Calculated properties

| Formula | Space group | Method | Remark | Result | experiment |
|---|---|---|---|---|---|
| rhombohedral SrLa2SnO6 | R3 | DD-r2SCANH | - | calculated lowest direct bandgap 6.561 eV | - |
| AlB2-type CrB2 | P6/mmm | hybrid DFT (HSE06) | - | near-Fermi-level density of states (DOS, window half-width ≈ 0.4 eV) 0.180 states/eV per atom; spin polarization around the Fermi energy 15.36 %; maximum site-projected spin moment 2.434 μ_B | ordered moment 0.5 μB (hexagonal C32 (AlB2-type), single crystal, for Cr, neutron scattering) |
| trigonal AgAuIn2 | P-3m1 | DFT (PBEsol) | without LO-TO splitting | highest-frequency Γ mode without LO–TO splitting 168 cm⁻¹ | - |
| CdHgBe4S6 | P3m1 | DFT-LDA | - | formation enthalpy -0.82 eV per atom | - |
| tetragonal Ba3CoN2O | P4/mmm | DFT-LDA | - | average volume per atom 20.1 Å3/atom | - |
| orthorhombic CaGaAlSe4 | Cmcm | DFT (PBEsol) | doubtful | average electron effective mass 0.46 m₀ | - |
| trigonal HfFeS2 | P-31m | optPBE-vdW | not the ground state | magnetization M 0.56 μ_B/atom | - |
| YPt2Zn3 | Cmmm | DFT (PBEsol) | - | calculated energy band gap 0.00 eV | - |